Simulation summary

[DFT-r2SCAN] MnBr2 (P-3m1): atomic volume = 28.2 A^3/atom
[r²SCAN+rVV10 with independent particles and HSE06's gap, where absorption reaches 1 per μm] β-germanium disulfide, on the r2SCAN+rVV10 structure: calculated Eg,opt = 3.72 eV; vs lab value: GeS2 (amorphous, glass): optical gap 3.2 eV (approximate)
[BLYP] VOCl (Pmmn) (remark: it relaxed far from the starting structure): unit-cell parameter a = 3.409 Å, lattice parameter b = 3.780 Å, length of lattice vector c = 13.654 Å; vs lab value: a = 3.3, b = 3.78, c = 7.91 Å (diffraction, on the paper's own axes)
[MACE-MPA-0 (a learned potential that was trained on PBE), at its own relaxed structure and not DFT's] Hf3Si2 (P4/mbm): enthalpy of formation = -0.81 eV/atom
[G0W0 from r²SCAN] demicheleite-(Cl) (bismuth sulfochloride) (Pnma), on the r2SCAN+rVV10 structure: calculated minimum vertical gap between the valence and conduction bands = 2.96 eV; vs lab value: band gap 1.89 eV (experimental value quoted from Springer Materials)
[revPBE+D3] CoF2 (P42/mnm) (remark: D3 may have made this false): unit-cell parameter a = 4.731 Å, length of lattice vector c = 3.225 Å; vs lab value: a = 4.695, c = 3.182 Å (rutile, 300 K)
[DFT-HSE06] rock-salt hafnium nitride (Fm-3m): elastic constant C33 = 620 GPa, elastic constant C44 = 131 GPa, elastic constant C66 = 131 GPa; vs lab value: C44 150 GPa (rock salt)
[DFT-r2SCAN] antifluorite rubidium oxide: enthalpy of formation = -1.06 eV/atom; vs lab value: formation enthalpy -330.34 kJ/mol (298 K)
[DFT (LDA)] CoZr2 (I4/mcm): magnetic moment = 0.00 Bohr magnetons per atom
[LAK] PrAlO3 (R-3c): G_iso = 133 GPa, E_iso = 326 GPa, Poisson's ratio of a randomly oriented polycrystal = 0.230, elastic constant C11 = 386 GPa, elastic constant C12 = 123 GPa, elastic constant C13 = 91.4 GPa
[HSEsol] Fe3Y (R-3m): atomic volume = 16.2 A^3/atom
[DFT-HSE06] thallium selenate (Tl2SeO4) (Pnma) (remark: it relaxed far from the starting structure): unit-cell parameter a = 8.213 Å, lattice parameter b = 5.929 Å, length of lattice vector c = 11.656 Å; vs lab value: a = 7.939, b = 6.084, c = 10.965 Å (diffraction, on the paper's own axes)
[B3LYP] scheelite lithium gadolinium fluoride: atomic volume = 12.8 A^3/atom
[LAK] bismuth germanate (Bi4Ge3O12) (I-43d), on the r2SCAN structure: calculated Eg = 4.30 eV; vs lab value: band gap 4.1 eV (eulytite, 298 K, approximate)
[PBE0] CuSr2O2Br2 (I4/mmm): enthalpy of formation = -2.09 eV/atom
[r²SCAN-L] D023 HfAl3 (I4/mmm): atomic volume = 16.8 A^3/atom
[rev-vdW-DF2] LuCoC2 (Amm2): atomic volume = 11.3 A^3/atom
[vdW-DF3-opt2] B1 lithium chloride: bulk modulus B = 36 GPa; vs lab value: bulk modulus 29.7 GPa (NaCl structure, 298 K, adiabatic)
[RPBE] alpha-cesium antimony chloride (P321): atomic volume = 40.9 A^3/atom; vs lab value: volume 33.68 Å³/atom (diffraction)
[PBE+D3] Bi2Ba3TeO9 (P-3c1): atomic volume = 16.6 A^3/atom; vs lab value: volume 16.41 Å³/atom (diffraction)
[PET-OMATPES (a learned potential that was trained on r²SCAN), at its own relaxed structure and not DFT's] Cu3Au-type Cu3Pd: atomic volume = 12.4 A^3/atom; vs lab value: volume 12.56 Å³/atom (diffraction)
[revTPSS] D024 Ni3Ti: bulk modulus B = 223 GPa
[optB86b-vdW] tetragonal KO2 (I4/mmm): magnetic moment = 0.33 Bohr magnetons per atom
[HSEsol] Cs2PdSe8 (I41/acd): atomic volume = 32.8 A^3/atom
[HSE06+D3] Bi2PbS4 (Pnma): G_iso = 32.4 GPa, E_iso = 82.4 GPa, Poisson's ratio of a randomly oriented polycrystal = 0.271, elastic constant C11 = 92.1 GPa, elastic constant C12 = 38.6 GPa, elastic constant C13 = 34.3 GPa
[HSE06+D3] InPS4 (I-4): enthalpy of formation = -0.47 eV/atom
[PBE+D3] YIG (Y3Fe5O12) (Ia-3d): atomic volume = 11.8 A^3/atom; vs lab value: volume 11.84 Å³/atom (diffraction)
[optB86b-vdW] VNa3B6O13 (P2_12_12_1): enthalpy of formation = -2.49 eV/atom
[DFT-r2SCAN] silicon (Si) (remark: without LO-TO splitting): top zone-centre optical mode = 519 cm-1; vs lab value: highest zone-centre phonon 520 cm⁻¹ (diamond cubic, single crystal, micro-Raman)
[BLYP] potassium triniobate (KNb3O8) (Cmcm) (remark: the highest polar mode's): TO(Γ) frequency = 942 cm-1
[r²SCAN+D3] PtGd (Pnma): magnetic moment = 3.65 Bohr magnetons per atom; vs lab value: saturation moment per atom 3.35 μB (polycrystal, 4.2 K, spontaneous magnetization)
[vdW-DF-cx] Be (P63/mmc) (remark: the same as without the splitting, since it has no polar mode): ω_max(Γ) with LO-TO splitting = 691 cm-1